{"compound": "Na2CdGe2Se6", "space_group": "#9", "observed": "volume = 27.11 Å³/atom (296 K, diffraction)", "method": "OFR2", "atomic volume [Å³/atom]": 27}
{"compound": "fluorite-type LuH2", "space_group": "#225", "observed": "formation enthalpy = -49.5 kcal/mol (from dissociation pressures)", "method": "LAK", "formation energy per atom [eV/atom]": -0.7}
{"compound": "1T-FeI2", "system": "r2SCAN+U+rVV10 relaxed structure", "method": "LC-ωPBE", "theoretical E_g [eV]": 7.3}
{"compound": "orthorhombic ZnGeN2", "space_group": "Pna21", "method": "AM05", "formation energy per atom [eV/atom]": -0.2}
{"compound": "dolomite CaMg(CO3)2", "space_group": "R-3", "observed": "C33 = 113 GPa (dolomite, 298 K), C44 = 39.8 GPa (dolomite)", "method": "optB88-vdW", "stiffness matrix element C33 [GPa]": 113, "stiffness matrix element C44 [GPa]": 42.2, "stiffness matrix element C66 [GPa]": 68.7}
{"compound": "tetragonal LaOCl", "observed": "volume = 19.46 Å³/atom (diffraction)", "method": "revPBE", "atomic volume [Å³/atom]": 21}
{"compound": "rutile-type OsO2", "method": "HSE06+D3", "remark": "in its own antiferromagnetic order", "net magnetization [μ_B/atom]": 0.0}
{"compound": "β′-CuZn", "observed": "a = 2.94 Å (β-brass, CsCl type, 298 K)", "method": "LAK", "cell parameter a [angstrom]": 2.978}
{"compound": "rock-salt NbC", "space_group": "#225", "observed": "zone-centre TO phonon = 17 THz (zone-centre optical mode, TO and LO not distinguished)", "method": "vdW-DF-cx", "remark": "without LO-TO splitting", "ω_max(Γ) [cm^-1]": 539}
{"compound": "hexagonal YAlO3", "space_group": "#194", "observed": "YAlO3 (perovskite, Pnma): formation enthalpy = -1813.4 kJ/mol (298 K)", "method": "BEEF-vdW", "formation energy per atom [eV/atom]": -3.3}
{"compound": "Pb5Ge3O11", "space_group": "#143", "observed": "band gap = 3.2 eV (single crystal, approximate)", "method": "revTPSS", "theoretical E_g [eV]": 2.6}
{"compound": "niobium nitride NbN", "space_group": "#225", "observed": "bulk modulus = 348 GPa", "method": "r2SCAN", "B_0 [GPa]": 325}
{"compound": "B1 NaBr", "observed": "band gap = 7.1 eV", "method": "rVV10", "theoretical E_g [eV]": 3.9}
{"compound": "Mn2SiO4", "space_group": "#62", "observed": "ordered moment = 5 μB (orthorhombic, for Mn, 4.2 K)", "method": "vdW-DF2", "Mn spin moment [μ_B]": 4.16}
{"compound": "chalcopyrite ZnSiP2", "space_group": "I-42d", "observed": "smallest direct gap = 2.96 eV (chalcopyrite, 298 K, at Gamma)", "method": "r2SCAN+D3", "theoretical E_g^dir [eV]": 1.52}
{"compound": "Ni2HfGa", "space_group": "Fm-3m", "observed": "a = 6.045 Å (diffraction)", "method": "vdW-DF-cx", "cell parameter a [angstrom]": 6.011}
{"compound": "calcium tantalum oxide CaTa2O6", "space_group": "#62", "system": "r2SCAN-optimized structure", "method": "r2SCAN with independent particles and G0W0's gap, at 589 nm", "refractive index n": 2.08, "optical birefringence": 0.0860}
{"compound": "C15 HfCo2", "observed": "volume = 13.68 Å³/atom (diffraction)", "method": "PBEsol", "atomic volume [Å³/atom]": 13}
{"compound": "sulvanite Cu3NbSe4", "space_group": "P-43m", "system": "on the r2SCAN structure", "observed": "band gap = 2.17 eV (powder, diffuse reflectance edge)", "method": "HSE06", "theoretical E_g [eV]": 2.2}
{"compound": "spinel ZnCr2S4", "method": "r2SCAN", "Cr spin moment [μ_B]": 2.77}
{"compound": "Th3P4-type La3Se4", "observed": "a = 9.06 Å (diffraction)", "method": "vdW-DF-cx", "cell parameter a [angstrom]": 8.981}
{"compound": "NaBrO3", "space_group": "#198", "observed": "C44 = 15.06 GPa (single crystal)", "method": "vdW-DF-cx", "stiffness matrix element C33 [GPa]": 56.6, "stiffness matrix element C44 [GPa]": 15.8, "stiffness matrix element C66 [GPa]": 15.8}
{"compound": "Y5Pb3 intermetallic", "space_group": "#193", "method": "PBE", "cell parameter a [angstrom]": 9.069, "c [angstrom]": 6.662}
{"compound": "honeycomb Li2IrO3", "observed": "a = 5.17, b = 8.937, c = 5.123 Å (powder XRD, on the paper's own axes)", "method": "optB86b-vdW", "cell parameter a [angstrom]": 5.046, "lattice parameter b [angstrom]": 8.943, "c [angstrom]": 5.113, "unit cell parameter beta [°]": 109.00}
{"compound": "zinc-blende CuBr", "observed": "C44 = 14.7 GPa", "method": "revTPSS", "stiffness matrix element C33 [GPa]": 54.9, "stiffness matrix element C44 [GPa]": 14.5, "stiffness matrix element C66 [GPa]": 14.5}
{"compound": "thio-LISICON Li4GeS4", "observed": "volume = 18.59 Å³/atom (diffraction)", "method": "r2SCAN", "atomic volume [Å³/atom]": 19}
{"compound": "scheelite-type PbWO4", "system": "r2SCAN-optimized structure", "observed": "band gap = 4.7 eV (thermoluminescence and photocurrent)", "method": "GLLB-SC", "theoretical E_g [eV]": 5.0}
{"compound": "lanthanum zirconium sulfide La2ZrS5", "space_group": "#62", "method": "PBE", "formation energy per atom [eV/atom]": -2.0}
{"compound": "Mn5Si3-type Y5Si3", "observed": "a = 8.409, c = 6.342 Å (polycrystal, powder X-ray diffraction)", "method": "r2SCAN+D4", "cell parameter a [angstrom]": 8.436, "c [angstrom]": 6.376}
{"compound": "strontium magnesium fluoride SrMgF4", "space_group": "#4", "method": "revPBE", "cell parameter a [angstrom]": 7.843, "lattice parameter b [angstrom]": 17.251, "c [angstrom]": 7.997, "unit cell parameter beta [°]": 104.74}
{"compound": "kagome-staircase Ni3V2O8", "observed": "volume = 10.74 Å³/atom (diffraction)", "method": "RPBE", "atomic volume [Å³/atom]": 11}
{"compound": "antifluorite Li2S", "observed": "volume = 15.62 Å³/atom (diffraction)", "method": "BLYP", "atomic volume [Å³/atom]": 16}